Simulation summary

[hybrid DFT (HSE06)] AlRuO4 (P2_1/c): ΔHf = -1.81 eV per atom
[DFT (r2SCAN)] Nb3Ge2 (P4/mbm), F_i center: interstitial fluorine binding energy = 1.59 eV, volume change on inserting one F atom = 8.9 Å3, ΔM_tot of the cell on adding one F atom = 0.00 μB
[DFT (r2SCAN)] TcFe3Al2 (Cmmm): ΔHf = -0.16 eV per atom
[DFT (r2SCAN)] Y4Te2Se (R-3m): ΔHf = -1.43 eV per atom
[DFT (r2SCAN)] HfTa3C4 (P2/c): volume per atom = 11.4 Å^3/atom
[DFT (r2SCAN)] L10 MnPd (P4/mmm): ΔHf = -0.55 eV per atom
[DFT (r2SCAN)] Y16Rh15Sn (Fm-3m), dilute solid solution of tin (remark: with the Sn on Y): impurity solution enthalpy = -0.62 eV, E_sol(dopant) at the solubility limit = 0.48 eV, volume change per dopant atom = -7.9 Å3, solute-vacancy binding energy = 0.20 eV
[r²SCAN+rVV10] LaPt2Si2 (P4/nmm): shear elastic modulus = 58 GPa, Young's modulus = 155 GPa
[r²SCAN+rVV10] BaIn4Se7 (Pmn2_1) (remark: with most of the surface rearranged): elongation of the Wulff shape = 1.041
[r²SCAN+rVV10] La3O3Se (R-3): magnetic moment per atom = 0.00 μB per atom
[hybrid DFT (HSE06)] pseudowollastonite-type SrSiO3: ΔHf = -3.13 eV per atom [measured: formation enthalpy = -390.6 kcal/mol, or -3.388 eV/atom]
[r²SCAN+U] FeAlTiO5 (Cmc2_1): calculated band gap = 2.72 eV
[rev-vdW-DF2] La3Zn11 (Immm): volumetric mass density = 7.00 g/cc, energy relative to competing phases = 6 meV/atom, density of states at the Fermi energy = 0.56 per eV per atom
[r²SCAN+U] Cr8TiMo7F48 (R-3): volumetric mass density = 4.14 g/cc, energy relative to competing phases = 1 meV/atom
[DFT (r2SCAN)] Zr2V2C3 (C2/m), (31-1)-oriented surface: γ_surf = 2.03 J m⁻²
[DFT (r2SCAN)] ThFe2Si2 (I4/mmm), (103)-oriented surface, no spin: WF = 3.89 eV
[r²SCAN+U] Li3Mn2(P2O7)2 (P1): volumetric mass density = 2.95 g/cc, energy relative to competing phases = 13 meV/atom
[hybrid DFT (HSE06)] TiSnO3 (I4/m): calculated band gap = 2.32 eV [measured: TiSnO3 (R-3): band gap = 1.82 eV (powder, diffuse reflectance)]
[r²SCAN+rVV10] Ta2MoS6 (P6_3/m): magnetic moment per atom = 0.00 μB per atom
[QSGW with the vertex] β-GaSe (P6_3/mmc): quasiparticle band gap from QSGW including vertex corrections = 2.39 eV, minimum vertical gap Eg,dir at the vertex-corrected QSGW level = 2.39 eV [measured: band gap = 2.0 eV, smallest direct gap = 1.97 eV (powder, diffuse reflectance)]
[DFT (r2SCAN)] Mg13Pt2 (P-1): magnetic moment per atom = 0.00 μB per atom
[DFT (r2SCAN)] Sr4Ta3O10 (I4/mmm): K0 = 172 GPa
[DFT (r2SCAN)] Ba3La4O9 (R3): volume per atom = 19.8 Å^3/atom
[DFT (r2SCAN)] MgSi (P2_1/m), dilute solid solution of cobalt: ΔH_sol(Co) = 0.18 eV, ΔH_sol(Co) at saturation = 1.39 eV, relaxation volume of the Co solute = -3.2 Å3
[DFT (r2SCAN)] Ba3TaAs3O (Pnma): optical dielectric constant calculated with r2SCAN = 6.73
[r²SCAN, against HSE06's band edges] CdZn4Se4S (Imm2), P_S center: acceptor ionization energy ΔEA from the valence band edge = 0.68 eV, distance of the deepest charge transition level from the closer band edge = 0.68 eV
[DFT (r2SCAN)] Tm3Pd4Ge4 (Immm), (114)-oriented surface: γ_surf = 1.37 J m⁻²
[DFT (r2SCAN)] Pb2ZrTiO6 (I4mm): volume per atom = 13.6 Å^3/atom
[DFT (r2SCAN)] Sc2AsTe (R-3m), (10-14)-oriented surface: γ_surf = 0.59 J m⁻²
[G0W0@r²SCAN, before the exciton] CdI2-type SiS2 (P-3m1): calculated Eg (G0W0, no excitonic correction) = 2.68 eV
[hybrid DFT (HSE06)] Gd3(BO3)2F3 (C2/c): calculated band gap = 7.36 eV
[DFT-PBEsol] HfTi3N2 (Amm2), (010)-oriented surface: WF = 3.63 eV